Simulation summary

Crystal  Symmetry  System  experiment  Theory  Remark  Result
2H-TaS2  P63/mmc  -  -  HSE06+D3(BJ)  -  lowest ω_opt(Γ) (< 0 if imaginary) 35.24 cm-1
cubic IrNbTaTi  F-43m  under biaxial strain of -0.5% in the (001) plane  -  PET-MAD-S 1.6 (machine-learned potential)  -  lowest ω_opt(Γ) (< 0 if imaginary) 127.6 cm-1
orthorhombic CdSn3O4  Amm2  lattice parameters set to Sn3ZnO4 values  -  r2SCAN+rVV10  -  lowest ω_opt(Γ) (< 0 if imaginary) 73.13 cm-1
monoclinic V2GaCrO8  C2/m  -  -  TPSS  -  magnetization M 0.25 μB per atom
tetragonal B2NAs  P-4m2  5 GPa  -  PET-MAD-S 1.6 (machine-learned potential)  -  volume per atom 9.4 Å³/atom
tetragonal RhIr2V  P4/mmm  -  -  DFT (LDA)  -  formation enthalpy -0.47 eV/atom
Ti4AlAsN2  P-6m2  -  -  PET-MAD-S 1.6 (machine-learned potential)  -  second-order elastic constant C44 145.1 GPa; polycrystalline Poisson's ratio ν (Hill average) 0.229; longitudinal sound velocity v_l (polycrystalline) 7.678 km/s; aggregate shear-wave velocity V_S 4.551 km/s; θ_D from the mean sound velocity 637.4 K
Li2MgZnH6  R3  -  -  MACE-MPA-0 (machine-learned potential)  -  formation enthalpy -0.20 eV/atom
rhombohedral Be3CdSeTe3  R3m  2 GPa  -  DFT (r2SCAN)  -  theoretical minimum direct energy gap 2.402 eV
Cs2OsO2F4  C2/m  -1.2% uniaxial strain along [001]  -  OFR2  -  volume per atom 18.0 Å³/atom
hexagonal LuLaO3  P-6m2  -  -  PET-OMat-S+D3(BJ) (machine-learned potential)  without LO-TO splitting  highest Γ-point phonon frequency 619 cm-1
cubic InSn3O  Pm-3m  under biaxial strain of -2% in the (001) plane  -  DFT (r2SCAN)  without LO-TO splitting  highest Γ-point phonon frequency 87 cm-1
tetragonal Ti4Zr4Si3Ge  I4mm  -  -  HISS  -  DOS within ~0.4 eV of E_F 0.571 states/eV per atom; mixing enthalpy with respect to P4/nmm ZrTiSi and P4/nmm ZrTiGe -0.374 meV per atom
monoclinic Mg3Te2S  Cc  0.5 GPa  -  vdW-DF3-opt2  -  volume per atom 29.2 Å³/atom
orthorhombic NiPtSr  Imma  -  -  SevenNet-0 (machine-learned potential)  -  formation enthalpy -0.41 eV/atom
cubic CuPdLa2  Fm-3m  -  -  hybrid DFT (HSE06)  -  lowest ω_opt(Γ) (< 0 if imaginary) 41.74 cm-1
tetragonal SnAlZn2Ba  I4mm  -  -  DFT-PBEsol  -  DOS within ~0.2 eV of E_F 0.340 states/eV per atom; Voigt–Reuss–Hill shear modulus 25.38 GPa; Hill Young's modulus E_H 65.67 GPa; second-order elastic constant C11 92.55 GPa; second-order elastic constant C12 24.39 GPa; second-order elastic constant C13 39.89 GPa
hexagonal VInSe2  P-6m2  -  -  DFT (LDA)  -  volume per atom 20.2 Å³/atom
hexagonal Cu2Ti  P6/mmm  -  -  DFT-PBEsol  -  incompressibility 153 GPa
orthorhombic RuSi  Pnma  -  -  DFT (r2SCAN)  -  DOS within ~0.2 eV of E_F 0.651 states/eV per atom; Voigt–Reuss–Hill shear modulus 115.7 GPa; Hill Young's modulus E_H 298.6 GPa; polycrystalline Poisson's ratio ν (Hill average) 0.290; longitudinal sound velocity v_l (polycrystalline) 7.011 km/s; aggregate shear-wave velocity V_S 3.810 km/s
rhombohedral TiO2  R3m  -  TiO2 (P42/mnm): volume 10.38 Å³/atom (diffraction)  rVV10  -  volume per atom 11.6 Å³/atom
RbCdIrI2Br2Cl2  P1  -  -  r2SCAN+D3(BJ)-ATM+SOC  -  conduction-band effective mass 1.43 mₑ
orthorhombic Ta3W  Cmmm  -  -  DFT (r2SCAN)  -  resistivity ρ at 300 K 13.8 μΩ-cm
monoclinic PbCa2Cl6  C2/m  -  -  r2SCAN+rVV10  -  theoretical minimum direct energy gap 4.180 eV